Calculated properties

crystal  symmetry  system  functional  remark  result  observed
ordered Ge0.5Sn0.25Si0.25O2  Immm, #71  (010) plane strained biaxially by -0.8%  MACE-MPA-0 (machine-learned potential)  -  volume per atom 10 A^3/atom  -
Al2B4N3As3  P3m1, #156  same cell size and shape as Al2B4N3P3  rev-vdW-DF2  doubtful  DOS within ~0.4 eV of E_F 0.300 states/eV per atom  -
Ca3NAs  Pm-3m, #221  -  SevenNet-0 (machine-learned potential)  -  volume per atom 22 A^3/atom  Ca3NAs (Pnma): volume = 21.59 Å³/atom (diffraction)
NiSc2Ba2O6  I4mm, #107  -  PBE+U  -  formation energy per atom -3.1 eV per atom  -
Ru2LaKO6  P4/mmm, #123  -  PBE  doubtful  degree of spin polarisation around E_F 12.68 %; largest local spin magnetic moment μ_spin 0.337 μ_B  -
ordered CdS0.5Se0.5  P3m1, #156  -  PET-OMAD-S (machine-learned potential)  -  lowest zone-centre optic mode frequency (negative when imaginary) 36.25 1/cm  -
CoPtO2 delafossite  -  -  PET-OMat-S (machine-learned potential)  -  volume per atom 10 A^3/atom  -
PtWS4  P2/m, #10  pressurized to 1.5 GPa  rVV10  -  volume per atom 19 A^3/atom  -
AlB2N2As  Cm, #8  -  PBEsol  doubtful  hole conductivity effective mass (directional harmonic mean) 1.112 m_e  -
RhW  P4/mmm, #123  -  PET-MAD-S 1.6 (machine-learned potential)  -  volume per atom 15 A^3/atom  -
NbTiHf2N4  Pmmm, #47  -  RPBE  doubtful: it includes the strain energy of another functional's geometry  formation energy per atom -1.5 eV per atom  -
In2BAlSb4  P-4m2  -  MACE-MPA-0 (machine-learned potential)  -  volume per atom 30 A^3/atom  -
KNaH2Te2  Pm  -  LDA+U  -  hole conductivity effective mass (directional harmonic mean) 0.578 m_e  -
IrLaCsO4  I4mm, #107  -  rSCAN  -  theoretical band gap 0.0 eV  -
Si8C3Ge5  Cm  -  MS2  -  theoretical band gap 0.0 eV  -
ZnGeO2  Cmc21  -  PBEsol  -  volume per atom 12 A^3/atom  -